DFT results

- Pd5InAl2 (Cmmm): DFT (r2SCAN) theoretical band gap Eg 0.00 eV
- orthorhombic copper germanate: r2SCAN+rVV10 average volume per atom 11.7 A^3/atom; vs experiment: volume 11.95 Å³/atom (diffraction)